Computed values

## Zn3Al3Si2TaO14 in P321
r²SCAN results
heat of formation: -2.68 eV per atom

## ordered Cs0.75Na0.25Te in Immm, ε_[001] = +1.6%, uniaxial
HSE06 results
average volume per atom: 50.1 Å^3/atom

## BiAlCl6 in R-3
PBEsol results
computed energy gap: 3.18 eV

## aluminium telluride in Imm2
AM05 results
average volume per atom: 32.4 Å^3/atom

## TiZnIn in P63/mmc
r2SCAN+D3(BJ)-ATM results
average volume per atom: 17.3 Å^3/atom

## Cs2K3AuO2Te in P-4m2, on the lattice of K3Rb2AuO2Te
LDA results
average electron effective mass: 1.09 m0

## 1T-PdSe2 in P-3m1, +3.6% shear strain between [0001] and [1-100]
PBEsol results
computed energy gap: 0.00 eV
experiment: unstrained PdSe2 (layered pentagonal, Pbca): band gap 0.5 eV (optical transmission and reflection)

## NaGaCl3Br in Cm
r²SCAN results
average volume per atom: 29.9 Å^3/atom